First-principles data

r2SCAN meta-GGA gives F8ThZr (space group P2_1/c, #14) a Zr–F nearest-neighbor distance of 2.02 angstrom and a Th–F nearest-neighbor distance of 2.28 angstrom. When BaFeO3 (cubic perovskite, Pm-3m) is measured, the saturation moment per atom is 0.7 μB (powder, in a saturating field, magnetisation). r2SCAN+U gives BaFeO3 (space group P63/mmc) a total magnetic moment per atom of 0.0 μB per atom. r2SCAN+rVV10 shifted to the HSE06 gap predicts that C8H7NO2S (space group P2_1/c, #14) has an index of refraction at 589 nm for light polarized 23° from the c-axis of 1.67, a refractive index for 589 nm light polarised at an angle of 20° to the a-axis of 1.86 and a refractive index for 589 nm light polarised parallel to the b-axis of 1.90. r2SCAN meta-GGA predicts that La3Ag2Zn2Si4 (space group Immm) has an elastic shear modulus of 59.4 GPa, a Young's modulus of 144 GPa, a Poisson's ratio of 0.22, a density ρ of 6.23 g/cm³, a bulk modulus B of 84.4 GPa and a universal elastic anisotropy index of 0.10.